Calculated properties

DFT-r2SCAN run on Ac2OS2 in No. 14 finished: average Bader charge of Ac = 2.14 e, average Bader charge of O = -1.45 e, average Bader charge of S = -1.41 e
r2SCAN shifted to the HSE06 gap run on Ag10Ge3S11 in No. 2 finished: calculated optical absorption onset relative to E_g = 0.58 eV, direct absorption edge (α = 10 μm⁻¹) = 3.10 eV, 589 nm absorption coefficient due to k-conserving transitions = 0.15 per μm, ideal solar cell efficiency for a 0.5 μm thick absorber with direct absorption only = 12.0 %
r2SCAN+rVV10 run on C15H20O4 in No. 4 finished: formation energy per atom = -0.30 eV atom⁻¹
r2SCAN+rVV10 run on BrInSb2Se4 in No. 12 finished: mean atoms-in-molecules (AIM) basin volume for In = 16.6 Å3, mean atoms-in-molecules (AIM) basin volume for Sb = 24.4 Å3, mean atoms-in-molecules (AIM) basin volume for Se = 29.6 Å3, mean atoms-in-molecules (AIM) basin volume for Br = 36.8 Å3
DFT-r2SCAN run on Fe5Ge3 in C2/c finished: volume magnetization μ_0M = 1.37 T, spin polarization P at the Fermi energy = -37 %; vs experimental value: Fe5Ge3 (B8_2, P63/mmc): saturation moment per atom = 1 μB (0 K)
r2SCAN+rVV10 run on GeLa6P2Te3 in No. 12 finished: color coordinate L* = 60, a* = -4, CIELAB b* (+ yellow, − blue) = -7, CIE 1976 a,b chroma = 8
DFT-HSE06 run on Ba2(HF2)(PF6)F2 in P-1 finished: calculated band gap = 8.38 eV
r2SCAN+rVV10 shifted to the HSE06 gap run on vacancy-ordered double perovskite cesium hexaiodozirconate finished: 589 nm absorption coefficient due to k-conserving transitions = 0.00 per μm, ideal solar cell efficiency for a 0.5 μm thick absorber with direct absorption only = 7.7 %
DFT-r2SCAN run on Mg6MnPt5 in No. 71 finished: manganese electric field gradient (V_zz) = 5.87 ×10²¹ V/m², Mn-site field-gradient asymmetry parameter = 0.36, Mn quadrupolar coupling constant C_Q (absolute value) = 46.8 MHz, highest ν_NQR(Mn) = 13.7 MHz
DFT-r2SCAN run on Ba2YNbO6 in Fm-3m finished: r2SCAN band gap without spin-orbit coupling = 3.53 eV; vs experimental value: band gap = 3.8 eV (powder, diffuse reflectance)
DFT-r2SCAN run on B3C2Y2 in No. 65 finished: plasma energy = 4.69 eV, root-mean-square Fermi velocity = 5.85 ×10⁵ m/s, ρ·λ = 13.8 ×10⁻¹⁶ Ω m², minimum plasma frequency = 4.07 eV, highest plasma frequency ω_p in any direction = 5.46 eV, product of bulk resistivity and mean free path (ρ_0λ) along the optimal axis = 10.3 ×10⁻¹⁶ Ω m²
r2SCAN+U+rVV10 run on Cl8In3MnTl3 in No. 166 finished: DOS effective mass m_d* of the conduction band = 0.29 m_e, CB effective density of states at room temperature = 3.9e+18 per cm³, energy offset of the next same-spin conduction band = 0.38 eV, absolute energy difference between the majority- and minority-spin conduction band edges = 0.01 eV, effective hole mass = 0.68 m_e, hole DOS effective mass = 0.69 m_e